Computed values

r2SCAN+rVV10 gives B2BeCN4 [Cm, no. 8] a density of 2.32 g/cm³, an energy above competing phases of 78 meV/atom and a cohesive energy of 6.36 eV/atom.
r2SCAN+rVV10 gives Cs2Se2Te [Cmc2_1, no. 36] a density of 4.76 g/cm³ and a cohesive energy of 2.93 eV/atom.
vdW-DF3-opt2 gives AgBiI2Te [P3m1, no. 156] a theoretical band gap of 0.44 eV.
r2SCAN+rVV10 predicts that CaCl4Hg [P2_1/c, no. 14] has a density of 3.95 g/cm³, an energy above competing phases of 41 meV/atom and a cohesive energy of 3.15 eV/atom.
r2SCAN predicts that Ca3SiBr [P3m1] has an energy of formation of -0.76 eV per atom.
r2SCAN gives Cr2Ni2S5 [C2/m, no. 12] a hole mass in the heaviest direction of 2.05 mₑ, a holes' distance to the next band at their edge of 0.28 eV, an electrons' least distance to the next band, among the states near their edge of 0.06 eV and a holes' least distance to the next band, among the states near their edge of 0.20 eV.
Experiment gives InSbSe3 (Pnma) a band gap of 0.92 eV (optical measurement). HSE06 gives InSbSe3 [R3m, no. 160] a theoretical band gap of 0.93 eV.
r2SCAN+rVV10 predicts that MgRb2Se4Si [Fddd, no. 70] has an energy of formation of -1.24 eV per atom.
r2SCAN predicts that ScHCl [R-3m] has a density of 2.82 g/cm³, an energy above competing phases of -73 meV/atom, a cohesive energy of 4.12 eV/atom and a states at Fermi level of 0.19 per eV per atom.
r2SCAN gives O4Sr2Zr [Pbca, no. 61] an electronic permittivity of 3.84, a lowest optical vibration at Γ of 65 cm⁻¹, a highest vibration at Γ, with the longitudinal shift of 781 cm⁻¹ and a mean frequency of the polar vibrations of 139 cm⁻¹.
r2SCAN with spin-orbit coupling gives zirconium(IV) telluride [P6_3mc, no. 186] a mean spin splitting at the Fermi level in r2SCAN of 3 meV.
r2SCAN predicts that CsNaO [P21/c] has an energy of formation of -1.20 eV per atom.
r2SCAN+rVV10 gives K2Li2Th3P4 [R-3m] an energy of formation of -1.15 eV per atom.
r2SCAN predicts that CIY2 [P6_3/mmc, no. 194] has a volume of 22.7 Å³ per atom.
r2SCAN+rVV10 gives BiO3Sb [F-43m, no. 216] a volume of 17.3 Å³ per atom.
r2SCAN+D4 gives MoPTe [R-3m] (no spin) a theoretical least direct gap of 1.12 eV.
r2SCAN predicts that BBr3O7Pb7 [C2/c, no. 15] has a density of 7.67 g/cm³, an energy above competing phases of 1 meV/atom and a cohesive energy of 4.23 eV/atom.
r2SCAN predicts that BaSrSn2P2 [P4mm] has a net moment of 0.00 μB per atom.
r2SCAN predicts that MnSn2F6 [Ccc2] has a largest atomic moment of 4.24 μB, a magnetisation of 0.00 T and a lead of parallel spins over the best other order of -10 meV per magnetic atom.
r2SCAN predicts that CuGeY [P6_3/mmc, no. 194] has a density of 6.51 g/cm³, an energy above competing phases of -60 meV/atom, a cohesive energy of 4.73 eV/atom and a states at Fermi level of 0.31 per eV per atom.
r2SCAN predicts that As2NiO6 [P-31m, no. 162] has a density of 5.79 g/cm³, an energy above competing phases of -57 meV/atom and a cohesive energy of 4.36 eV/atom.
r2SCAN gives Cl2Pt2Se [I-4m2, no. 119] a volume of 23.1 Å³ per atom.
HSE06+D3 gives AsO3Sb [Pbca, no. 61] a theoretical band gap of 3.45 eV.
r2SCAN gives molybdomenite (lead(II) selenite) a hole mass in the heaviest direction of 6.765 mₑ, a holes' distance to the next band at their edge of 0.55 eV, a mean mass of the heavier carrier of 1.79 mₑ and a ratio of the heavier carrier's mean mass to the lighter one's of 3.32.
r2SCAN gives strontium tellurite [R3c, no. 161] a theoretical band gap of 3.03 eV.
r2SCAN+rVV10 predicts that Cs2PbGeI6 [Fm-3m] has a density of 4.85 g/cm³ and a cohesive energy of 2.77 eV/atom.
As measured, SbSI (phase not stated) has a static permittivity of 2000 (273 K, at 100 kHz). r2SCAN+rVV10 predicts that SbSI [P3m1] has a static permittivity of 52.4.
r2SCAN+rVV10 predicts that Cu2ITe2 [Immm, no. 71] has a volume of 25.7 Å³ per atom.
r2SCAN+rVV10 predicts that strontium chlorite [C2/m, no. 12] (remark: without LO-TO splitting) has a top optical phonon of 829 cm⁻¹.
HSE06 gives BaPbZr2O6 [R3] a net moment of 0.00 μB per atom.
r2SCAN predicts that CuRhO2 [P63/mmc] (temperature: 300) has a lattice thermal conductivity in its best direction at 300 K by the Boltzmann equation in r2SCAN of 86.60 W/(m K), a mean lattice thermal conductivity with one isotope of each element at 300 K by the Boltzmann equation in r2SCAN of 88.30 W/(m K), a share of the heat-carrying phonons' scattering that is by four-phonon collisions at 300 K by the Boltzmann equation in r2SCAN of 13 % and a free path beyond which half of the heat is carried at 300 K by the Boltzmann equation in r2SCAN of 126.6 nm.
r2SCAN predicts that Sr2BiNbO6 [R3] has an electronic permittivity of 4.49, a lowest optical vibration at Γ of 50 cm⁻¹ and a highest vibration at Γ, with the longitudinal shift of 767 cm⁻¹.